According to LDA, L12 TiPt<sub>3</sub> (#221) (remark: without LO-TO splitting) has an ω<sub>max</sub>(Γ) of 182 cm-1.
At the LDA level, TaTe2 (R-3m) (+3% uniaxial strain along [11-20], other dimensions held) (remark: without LO-TO splitting) shows an ω<sub>max</sub>(Γ) of 214 cm-1.
At the PBE level, Mg4 N4 Sn1 (#215) (remark: doubtful; without LO-TO splitting) shows an ω<sub>max</sub>(Γ) of 557 cm-1.
At the PBEsol level, PbSnO3 (P4mm) (remark: without LO-TO splitting) shows an ω<sub>max</sub>(Γ) of 645 cm-1.
At the LDA level, Al1 Cu1 (#187) (remark: without LO-TO splitting) shows an ω<sub>max</sub>(Γ) of 320 cm-1.
According to r²SCAN, LiBiO3 (R-3) (on the lattice of LiNbO3) (remark: without LO-TO splitting) has an ω<sub>max</sub>(Γ) of 619 cm-1.
According to GFN1-xTB (tight binding), Bi2 Se1 Te2 (#166) (-3% equibiaxial strain in (0001)) (remark: without LO-TO splitting) has an ω<sub>max</sub>(Γ) of 186 cm-1. Experimentally, unstrained Bi2 Se1 Te2 (ordered tetradymite, quintuple layers Te-Bi-Se-Bi-Te, R-3m) has a highest zone-centre phonon of 154.6 cm⁻¹ (single crystal, 10 K, Raman scattering).
At the LDA level, Cs2 F6 Ni1 Tl1 (#225) (remark: without LO-TO splitting) shows an ω<sub>max</sub>(Γ) of 459 cm-1.
According to MACE-MPA-0 (machine-learned potential), Al4 Ca1 Si4 Sr1 (#10) (remark: without LO-TO splitting) has an ω<sub>max</sub>(Γ) of 331 cm-1.
According to MACE-MPA-0+D3(BJ) (machine-learned potential), Al2 Ga1 In1 Sb4 (#25) (remark: without LO-TO splitting) has an ω<sub>max</sub>(Γ) of 297 cm-1.
According to r²SCAN, Ba1 O6 Pb1 Sn2 (#38) ((001)-plane biaxial strain: +1%, cell clamped out of plane) (remark: without LO-TO splitting) has an ω<sub>max</sub>(Γ) of 666 cm-1.
At the r²SCAN level, ordered Hf<sub>0.5</sub>Zr<sub>0.5</sub>O<sub>2</sub> (#65) (remark: without LO-TO splitting) shows an ω<sub>max</sub>(Γ) of 796 cm-1.
At the rigid-ion Morse (force field) level, Ba1 O6 Sr1 Ti2 (#38) (remark: doubtful; without LO-TO splitting) shows an ω<sub>max</sub>(Γ) of 697 cm-1.
At the SevenNet-l3i5 (machine-learned potential) level, Sc2InGaS6 (R3) (remark: without LO-TO splitting) shows an ω<sub>max</sub>(Γ) of 329 cm-1.
According to r²SCAN+rVV10, Ga1 S1 (#166) (remark: without LO-TO splitting) has an ω<sub>max</sub>(Γ) of 366 cm-1. Experimentally, Ga1 S1 (3R rhombohedral R-3m) has a highest zone-centre phonon of 362 cm⁻¹ (film, Raman).
According to PBEsol, rock-salt SnSe (uniaxially strained by +1.5% along [001], zero transverse strain) (remark: without LO-TO splitting) has an ω<sub>max</sub>(Γ) of 35 cm-1.
According to EAM (force field), fluorite-type Al<sub>2</sub>Cu (remark: without LO-TO splitting) has an ω<sub>max</sub>(Γ) of 322 cm-1.
At the LDA level, Cd2Br3I (P-6m2) (remark: without LO-TO splitting) shows an ω<sub>max</sub>(Γ) of 196 cm-1.
At the PBEsol level, ordered InP<sub>0.2</sub>As<sub>0.8</sub> (#82) (-2% equibiaxial strain in (001)) (remark: without LO-TO splitting) shows an ω<sub>max</sub>(Γ) of 313 cm-1.
At the PBEsol level, Mg2 O3 Zn1 (#164) (+0.5% equibiaxial strain in (11-20)) (remark: without LO-TO splitting) shows an ω<sub>max</sub>(Γ) of 610 cm-1.
At the PET-OMat-S (machine-learned potential) level, Co2 Mn1 (#140) (remark: without LO-TO splitting) shows an ω<sub>max</sub>(Γ) of 333 cm-1.
According to PBE, Ag1 Cr1 Se2 (#160) (+1% equibiaxial strain in (0001)) (remark: without LO-TO splitting) has an ω<sub>max</sub>(Γ) of 260 cm-1. In the lab, unstrained Ag1 Cr1 Se2 (R3m) shows a highest zone-centre phonon of 263.7 cm⁻¹ (single crystal, in the basal plane, 14 K, infrared reflectivity).
At the PET-OMAD-S (machine-learned potential) level, Cd1 Ge1 P1 Sb1 (#160) (remark: without LO-TO splitting) shows an ω<sub>max</sub>(Γ) of 291 cm-1.
According to PET-OMAD-S (machine-learned potential), ZrTiN2 (P4/mmm) (-0.8% biaxial strain in the (001) plane) (remark: without LO-TO splitting) has an ω<sub>max</sub>(Γ) of 601 cm-1.
At the GFN1-xTB (tight binding) level, As2 B7 N2 P3 (#44) (remark: without LO-TO splitting) shows an ω<sub>max</sub>(Γ) of 880 cm-1.
At the MACE-MPA-0 (machine-learned potential) level, SnSi2C3 (P3m1) (remark: without LO-TO splitting) shows an ω<sub>max</sub>(Γ) of 801 cm-1.
At the LDA level, C (#227) (-1.5% axial strain in the [110] direction) (remark: without LO-TO splitting) shows an ω<sub>max</sub>(Γ) of 1361 cm-1. As measured, unstrained C (diamond, Fd-3m) has a highest zone-centre phonon of 1333 cm⁻¹ (single crystal, confocal micro-Raman).
At the LDA level, TaP (P-6m2) (+2.4% biaxial strain in the (0001) plane, other dimensions held) (remark: without LO-TO splitting) shows an ω<sub>max</sub>(Γ) of 353 cm-1. In experiments on unstrained TaP (I41md), the highest zone-centre phonon is 411 cm⁻¹ (single crystal, Raman at room temperature).
At the PBE level, N2 Sc1 Y1 (#123) (+0.8% axial strain in the [110] direction) (remark: without LO-TO splitting) shows an ω<sub>max</sub>(Γ) of 515 cm-1.
At the LDA level, Ba2 Ir1 O4 (#139) (uniaxially strained by +3% along [100], zero transverse strain) (remark: without LO-TO splitting) shows an ω<sub>max</sub>(Γ) of 618 cm-1.
According to LDA, Al1 N4 Sc1 Y2 (#166) (remark: without LO-TO splitting) has an ω<sub>max</sub>(Γ) of 651 cm-1.
According to PBE+D3(BJ), Hf1 Pt1 Se4 (#164) (remark: without LO-TO splitting) has an ω<sub>max</sub>(Γ) of 228 cm-1.